- In<sub>5</sub>AsSb<sub>4</sub> (space group R3m): TPSS calculated band gap E<sub>g</sub> 0.00 eV
- Mg4PbSiO8 (space group F-43m), +3% biaxial strain in the (111) plane: mBJ calculated band gap E<sub>g</sub> 2.79 eV
- 1T-TiSe2 (space group P-3m1), +2% biaxial strain in the (0001) plane: PBE+D3(BJ) calculated band gap E<sub>g</sub> 0.00 eV [observed: unstrained TiSe2 (P-3m1): band gap 0.07 eV]
- Cs<sub>6</sub>OBr<sub>4</sub> (space group R-3c): PBE calculated band gap E<sub>g</sub> 1.81 eV
- CuAu-ordered Ga<sub>2</sub>PAs: HSE06 calculated band gap E<sub>g</sub> 1.91 eV [observed: GaP0.5As0.5 (alloy, F-43m): band gap 2.05 eV]
- Hf2VN3 (space group P21/m), no spin: revTPSS calculated band gap E<sub>g</sub> 0.00 eV
- cinnabar-type mercury telluride: HSEsol calculated band gap E<sub>g</sub> 0.67 eV [observed: HgTe (F-43m): band gap 0.0 eV (300 K)]
- WMo3O12 (space group Pm), -1.5% uniaxial strain along [100]: HSE06@PBE calculated band gap E<sub>g</sub> 2.67 eV
- BiScO3 (space group R3m): HSE06 calculated band gap E<sub>g</sub> 4.22 eV
- Be2Zn2SeSTe2 (space group P3m1): revPBE calculated band gap E<sub>g</sub> 1.37 eV
- Li<sub>2</sub>PbWO<sub>6</sub> (space group P4/m): GW (G0W0@PBE) calculated band gap E<sub>g</sub> 0.58 eV
- InAgRbCsI6 (space group F-43m, #216): HSE06 calculated band gap E<sub>g</sub> 0.00 eV